Calculated properties

Crystal  Space group  System  Theory  Remark  Result  measured
CaHP  Pnma, No. 62  -  r²SCAN+D4  doubtful  average electron effective mass 0.49 m_0  -
LaPdGe2Si  I4mm, No. 107  -  MACE-MPA-0 (machine-learned potential)  -  formation enthalpy -0.72 eV/atom  -
AuIn2  Fm-3m, No. 225  (110) in-plane biaxial strain of +0.5%  HSE  -  volume 23.9 Å^3/atom  unstrained AuIn2 (Fm-3m): volume 22.91 Å³/atom (diffraction)
HfRh2Fe  P4/mmm, No. 123  -  TASK  not the ground state  calculated bandgap 0.00 eV  -
BaCa2Zn2  Cmmm, No. 65  -  DFT-LDA  doubtful: it includes the strain energy of another functional's geometry  formation enthalpy -0.13 eV/atom  -
Nb2CrMn  Fm-3m  -  r²SCAN  doubtful  average Fermi velocity 3.978 10⁵ m/s  -
Ti6ZnSn  Pm-3  -  BEEF-vdW  -  D(E) averaged from about 0.2 eV below to about 0.2 eV above EF 1.279 states/eV per atom  -
Si3CSn2  Imm2, No. 44  (100) in-plane biaxial strain of +0.75%  r²SCAN  -  longest C–X distance (X = first-shell neighbor) 2.315 Å; out-of-plane strain normal to (100) -0.589 %  -
In3Ga2AlP2As4  P1, No. 1  -  HSE  -  volume 24.6 Å^3/atom  -
Ti4Co3Cu  Pmmm, No. 47  -  PBEsol+SOC  -  D(E) averaged from about 0.2 eV below to about 0.2 eV above EF 1.090 states/eV per atom; max. abs. orbital moment on a single atom 0.029 μB  -
A15 Nb3Bi  -  -  PBEsol+DMFT  -  largest long-lived d-shell local moment in the paramagnetic state 0.000 μB; largest unscreened (instantaneous) d-shell local moment 1.744 μB; effective mass enhancement 1.111  -
Mg2SiO4  I-42d  -  HSE  -  calculated bandgap 6.39 eV  Mg2SiO4 (forsterite, Pnma): band gap 7.8 eV
Sc4O4I3Br  Cm, No. 8  -  HSE06+D3(BJ)  -  calculated bandgap 3.07 eV  -
TeO2  C2, No. 5  (100) in-plane biaxial strain of -1.5%  r²SCAN+SOC  -  volume 15.8 Å^3/atom  unstrained TeO2 (P41212): volume 14.70 Å³/atom (diffraction)
Ca2Li3Ga  Cm, No. 8  -  r²SCAN  -  ρ(300 K) 51.3 micro-ohm cm  -
Ag2GeS3  Cc  -  MGGAC  -  average electron effective mass 0.22 m_0  -
WIrGe  F-43m  -  LDA (VWN)  -  calculated bandgap 0.00 eV  -
NbCoNiAl  F-43m, No. 216  under 4.5 GPa  optB86b-vdW  -  volume 12.8 Å^3/atom  -
AuB3  P-6m2  -  MS-B86bl  -  D(E) averaged from about 0.2 eV below to about 0.2 eV above EF 0.048 states/eV per atom  -
PdAl2  Fm-3m, No. 225  -  r²SCAN  -  compression modulus 121 GPa  -
In2SeBr4  I4/mmm  -  PET-OMat-S (machine-learned potential)  -  volume 36.4 Å^3/atom  -
Hf2ZnNi3Al2  P-4m2  -  GGA-PBEsol  -  compression modulus 159 GPa  -
MgSnAs2  Pna21, No. 33  -  r²SCAN  -  lowest optical phonon frequency at Γ (imaginary shown as negative) 48.81 cm^-1  -
CuC2N3  Cmcm, No. 63  -  r²SCAN+D3(BJ)  doubtful  orientationally averaged effective hole mass (harmonic average) 1.006 m_0  -
RaGa2H6  R3m  -  GGA-PBEsol  doubtful  orientationally averaged effective hole mass (harmonic average) 1.100 m_0  -
MgSn4Se5  R-3m, No. 166  -  r²SCAN  -  volume 26.1 Å^3/atom  -
Ca2AuP  Fm-3m, No. 225  -  GGA-PBEsol  -  formation enthalpy -0.92 eV/atom  -
Al4CO4  Cmc21, No. 36  (001) in-plane biaxial strain of +0.5%  r²SCAN  -  static dielectric constant 6.0  -
AgInTe2O8  C2/m  -1.5% biaxial strain in the (001) plane  GGA-PBEsol  -  volume 15.9 Å^3/atom  -
CdSiN2  I-42d  -  DFT-LDA  without LO-TO splitting  maximum zone-center phonon frequency (no LO-TO splitting) 911 cm^-1  -
MgZnO2  I41/amd  -  HSE  -  formation enthalpy -2.11 eV/atom  -
HgCd2STe2  C2  -  TASK  -  calculated minimum direct energy gap 1.366 eV  -